Simulation summary

1. protactinium(IV) chloride (I4_1/amd), in the unit cell of PaBr4: MACE-MPA-0 (machine-learned potential) (remark: without LO-TO splitting) highest zone-center phonon 254 cm-1
2. Pb4Sn2Ta2O13 (Imm2): SevenNet-l3i5 (machine-learned potential) (remark: without LO-TO splitting) highest zone-center phonon 822 cm-1
3. ZrSi2C2Sn (Imm2): MACE-MPA-0 (machine-learned potential) (remark: without LO-TO splitting) highest zone-center phonon 661 cm-1
4. CrNbSe4 (P-6m2): DFT (LDA) (remark: doubtful; without LO-TO splitting) highest zone-center phonon 362 cm-1
5. CoSn (P63/mmc): DFT-PBE (remark: without LO-TO splitting) highest zone-center phonon 210 cm-1
6. Ba2HfO4 (I4/mmm), -1% uniaxial strain along [001]: DFT-PBEsol (remark: without LO-TO splitting) highest zone-center phonon 561 cm-1
7. aluminium arsenide: PBE+D3(BJ) (remark: without LO-TO splitting) highest zone-center phonon 360 cm-1 [experiment: highest zone-centre phonon 363 cm⁻¹ (zinc blende, Raman)]
8. zinc blende aluminum monophosphide (F-43m): DFT-r2SCAN (remark: without LO-TO splitting) highest zone-center phonon 439 cm-1 [experiment: zone-centre TO phonon 54.6 meV (300 K)]
9. ordered In0.5Al0.5N (P3m1), +1.5% equibiaxial strain in (0001): DFT-PBE (remark: without LO-TO splitting) highest zone-center phonon 676 cm-1
10. barium boride (Pm-3m), +3% (111) biaxial strain, out-of-plane dimension fixed: DFT-PBEsol (remark: doubtful; without LO-TO splitting) highest zone-center phonon 1033 cm-1
11. CoPt3Cu3 (Imm2): EAM (force field) (remark: without LO-TO splitting) highest zone-center phonon 251 cm-1
12. Mg2ZrTiO6 (Fm-3m): rigid-ion Morse (force field) (remark: without LO-TO splitting) highest zone-center phonon 1021 cm-1
13. Sb2AlNP2 (P3m1): MACE-MPA-0 (machine-learned potential) (remark: doubtful: it relaxed to a cell whose proportions differ from the given one's by over 8%; without LO-TO splitting) highest zone-center phonon 420 cm-1
14. ordered W0.5Mo0.5Se2, isolated sheet: DFT-PBE (remark: without LO-TO splitting) highest zone-center phonon 333 cm-1
15. trititanium aluminide (P6_3/mmc), -2.25% equibiaxial strain in (0001): EAM (force field) (remark: without LO-TO splitting) highest zone-center phonon 421 cm-1
16. K4HgAs2 (R-3m): PET-MAD-S 1.6+D3(BJ) (machine-learned potential) (remark: without LO-TO splitting) highest zone-center phonon 236 cm-1
17. MnPtSb (F-43m): DFT-r2SCAN (remark: without LO-TO splitting) highest zone-center phonon 184 cm-1
18. ordered Zr0.5Hf0.5Si (Pmmn): PET-OMAD-S (machine-learned potential) (remark: without LO-TO splitting) highest zone-center phonon 358 cm-1
19. Sr2FeSO6 (Fm-3m): PET-OMat-S (machine-learned potential) (remark: without LO-TO splitting) highest zone-center phonon 702 cm-1
20. wurtzite zinc(II) sulfide (P6_3mc), +3% [1-100] uniaxial strain: DFT-PBE (remark: without LO-TO splitting) highest zone-center phonon 319 cm-1 [experiment: unstrained ZnS (F-43m): highest zone-centre phonon 276.9 cm⁻¹ (inelastic neutron scattering at room temperature)]
21. dhcp cobalt metal: DFT-PBEsol (remark: without LO-TO splitting) highest zone-center phonon 255 cm-1
22. Ag3Ga (Pm-3m): DFT-PBEsol (remark: without LO-TO splitting) highest zone-center phonon 171 cm-1
23. NbC (P63/mmc): PET-OMAD-S (machine-learned potential) (remark: without LO-TO splitting) highest zone-center phonon 644 cm-1
24. trilithium phosphide (P6/mmm): DFT-PBE (remark: without LO-TO splitting) highest zone-center phonon 536 cm-1